Simulation summary

- TaPbSe$_{2}$ in P$\bar{6}$m2, No. 187, under 1 GPa: revPBE volume 25.0 Å³ per atom [expt.: TaPbSe2 (P-6m2) at ambient pressure: volume 23.96 Å³/atom (diffraction)]